We ran HSE06 hybrid DFT on BiMnCs (space group No. 129) (fixed RbMnBi cell) and found that its net spin moment is 0.0 μB per atom.

When antifluorite magnesium plumbide ((001) in-plane biaxial strain of +0.75%) is calculated with DFT (PBEsol) (remark: doubtful: the k-mesh, or the interpolation on it, may be too coarse), the density of states N(E) averaged over approximately EF ± 0.2 eV is 0.111 states/eV per atom.

When ordered Ga0.5Al0.5As (space group No. 8) is calculated with r2SCAN meta-GGA, the reciprocal of the direction-averaged inverse hole effective mass is 0.236 m₀.

We ran PBE+D2 on L21 Ni2MnSb and found that its net spin moment is 1.0 μB per atom. Experiment gives it a saturation moment per atom of 0.925 μB (low-temperature magnetization).

When Ag2LiGe (space group No. 225) is calculated with PET-MAD-S 1.6 (machine-learned potential), the cell volume per atom is 16 Å3/atom. Experimentally, it has a volume of 15.82 Å³/atom (diffraction).

When chalcopyrite magnesium silicon nitride (+1% [001] uniaxial strain, lateral dimensions fixed) is calculated with DFT (PBEsol), the mean NN distance is 1.844 Å, the shortest Mg–neighbor distance in the first coordination shell is 2.104 Å and the distance from Mg to its farthest first-shell neighbor is 2.104 Å.

We ran PBE0@PBE on NaReS4 (space group I41/amd) and found that its computed band-gap energy is 1.8 eV.

We ran PET-MAD-S 1.6 (machine-learned potential) on Hf5CN4 (space group No. 166) (uniaxial strain ε = -0.75% along [1-100]) and found that its strain energy Es is 0.728 meV/atom and its stress along the uniaxial loading direction (positive for tension) is -2.490 GPa.

We ran rev-vdW-DF2 on Sc2GeSb2Se7 (space group P-3m1) (-1.5% biaxial strain in the (0001) plane) (remark: doubtful) and found that its reciprocal of the direction-averaged inverse hole effective mass is 0.577 m₀.

When Al3PAs2 (space group P3m1) is calculated with r²SCAN+D3(BJ), the me* is 0.33 m₀.

When ordered CdS0.5Se0.5 (space group No. 156) (+1.5% [0001] uniaxial strain, lateral dimensions fixed) is calculated with DFT-LDA, the computed band-gap energy is 0.5 eV.

We ran DFT-LDA on Al8Cu3Ru (space group No. 21) ((010)-plane biaxial strain: +2%, cell clamped out of plane) and found that its mean NN distance is 2.529 Å, its shortest Ru–neighbor distance in the first coordination shell is 2.486 Å and its distance from Ru to its farthest first-shell neighbor is 2.554 Å.

When NbTa2HfN4 (space group No. 187) (ordering with P-6m2 symmetry, 20% of pairs unlike) is calculated with MACE-MPA-0 (machine-learned potential), the cell volume per atom is 11 Å3/atom.

We ran r2SCAN meta-GGA on In2GaBN4 (space group No. 6) and found that its ΔHf is -0.1 eV atom⁻¹.

When AgNi3V4O12 (space group No. 12) is calculated with r2SCAN meta-GGA, the maximum local spin moment is 1.580 Bohr magnetons.

We ran DFT-LDA on NiPdPt2Fe2 (space group No. 8) (uniaxial strain ε = +3.6% along [100]) and found that its net spin moment is 1.2 μB per atom.